At the r2SCAN meta-GGA level, LiCr3O8 in Pnnm, #58 (uniaxial [001] strain of +1%) (remark: not the ground state) shows a largest spin moment on one atom of 2.304 μB, an energy relative to the unstrained cell of 0.652 meV/atom and a uniaxial stress, positive in tension of 1.811 GPa.
At the SCAN level, perovskite gadolinium scandate shows a largest spin moment on one atom of 6.837 μB.
According to PBE+U, RbV3Ge2O9 in P6_3/mmc, #194 has a largest spin moment on one atom of 1.890 μB.
At the GGA-PBE level, Rb2MnTe2 in Ibam, #72 (-2.25% (001) biaxial strain) shows a largest spin moment on one atom of 4.683 μB, an energy relative to the unstrained cell of 4.891 meV/atom and a mean in-plane stress, positive in tension of -0.903 GPa.
At the r2SCAN meta-GGA level, CsNaNiO2 in C2/m, #12 shows a largest spin moment on one atom of 1.380 μB.
According to GGA-PBEsol, chromium tantalate in I4_1md, #109 (+3% biaxial strain in (001), no Poisson relaxation) has a largest spin moment on one atom of 2.775 μB, an energy relative to the unstrained cell of 27.37 meV/atom and a mean in-plane stress, positive in tension of 13.05 GPa.
At the WC level, iron(II) fluoride in P4_2/mnm, #136 shows a largest spin moment on one atom of 3.485 μB. Measurements on it find an ordered moment of 4.05 μB (rutile, powder, for Fe, neutron diffraction).
According to PBEsol+U, K2MnPI in Ima2, #46 (magnetic ordering: ferromagnetic) has a largest spin moment on one atom of 4.493 μB.